Li2HfTeO6 (R3): theory against experiment

Lattice constant c. Experiment gives 13.782 Å (X-ray diffraction) and 13.782 Å (295 K, powder XRD). Calculations give 13.78 Å with r2SCAN and 13.81 Å with HSE06.

Band gap. Experiment gives 3.98 eV (powder). Calculations give 3.39 eV with revTPSS, 3.22 eV with LDA, 4.00 eV with r2SCAN+rVV10, 5.95 eV with G₀W₀@r2SCAN, 2.99 eV with PBEsol, 5.63 eV with GW (G₀W₀@PBE), 3.96 eV with r2SCAN, 5.02 eV with r2SCANh, 4.05 eV with r2SCAN+D3, 6.59 eV with QSGW with the vertex, 5.15 eV with HSE06 and 6.38 eV with DD-r2SCANH with spin-orbit coupling.

Lattice constant a. Measurements give 5.162 Å (295 K, powder XRD) and 5.164 Å (X-ray diffraction). Calculations give 5.15 Å with HSE06 and 5.14 Å with r2SCAN.